Computed values

Compound & Space group & System & Theory & Theoretical direct band gap [eV] & expt. \\
\hline
Zn6S5Se & P3m1, no. 156 & - & DFT (r2SCAN) & 2.035 & - \\
HfW2S3Se3 & - & freestanding sheet & DFT-LDA & 0.540 & - \\
W4S3Se4Te & P3m1, no. 156 & P = 0.5 GPa & HSE06@PBE & 1.176 & - \\
Ga3AlN4 & P3m1, no. 156 & [0001] axis strained uniaxially by +1.6% & GW (G0W0 from PBEsol) & 3.444 & Ga3AlN4 (alloy, P63mc): band gap 3.95 eV (film, 106 nm, 300 K, spectroscopic ellipsometry) \\
Cd4Zn2SSe5 & P3m1, no. 156 & -0.5% biaxial strain parallel to (0001) & HSE06@PBE & 1.485 & - \\
ZrTe2I2 & - & freestanding sheet, using the ThTe2I2 cell parameters & DFT (PBEsol) & 0.940 & - \\
Sc2GaN3 & Immm, no. 71 & using the Sc2InN3 cell parameters & hybrid DFT (HSE06) & 2.593 & - \\
AlB2N3 & Amm2, no. 38 & P = 4 GPa & PBE+D3 & 2.332 & - \\
W2MoO9 & Cmmm, no. 65 & -2.25% axial strain along [010] at fixed cross-section & DFT (PBEsol) & 1.020 & - \\
BaSrHf2O6 & Cmmm, no. 65 & - & DFT (PBE) & 3.907 & - \\
Te2Ta2Se9 & Fdd2, no. 43 & - & DFT (PBE) & 0.538 & - \\
tungstic oxide (WO3) & Pm-3m, no. 221 & [110] axis strained uniaxially by -1% & DFT (r2SCAN) & 1.995 & unstrained WO3 (P21/c): smallest direct gap 3.5 eV (direct optical gap, photoelectrochemical) \\
GeSiO4 & P21 & at 12 GPa & DFT (r2SCAN) & 4.763 & - \\
fluorite-type barium dichloride & - & +1.5% axial strain along [001] at fixed cross-section & DFT-LDA & 5.260 & - \\
tetragonal perovskite lead titanium oxide & - & [001] axis strained uniaxially by +0.8% & GW (G0W0 from PBE) & 4.512 & - \\
GeSi9 & R3m, no. 160 & [0001] axis strained uniaxially by +0.8% & GFN1-xTB (tight binding) & 1.071 & - \\
YScAlN3 & P3m1, no. 156 & +2.4% axial strain along [1-100] at fixed cross-section & GW (G0W0 from LDA) & 2.425 & - \\
ScSbSe2Te & R3m, no. 160 & - & DFT-LDA & 1.129 & - \\
NaH & Fm-3m & - & optB88-vdW & 4.859 & - \\
cubic BaZrO3 & Pm-3m & -3% biaxial strain in the (001) plane & DFT (PBE) & 3.320 & unstrained BaZrO3 (cubic perovskite, Pm-3m): smallest direct gap 5.3 eV (Gamma-Gamma) \\
Rb2BrI & P4/mmm, no. 123 & - & HSE06@PBE & 4.307 & - \\
ZrPtS4 & P2/m, no. 10 & - & HSE06@PBE & 1.683 & - \\
β-tritin tetranitride & - & - & hybrid DFT (HSE06) & 1.375 & Sn3N4 (γ, spinel, Fd-3m): band gap 1.6 eV (direct, approximate) \\
InAl2Sb3 & P3m1 & at 1.5 GPa & HSE06@PBE & 1.546 & - \\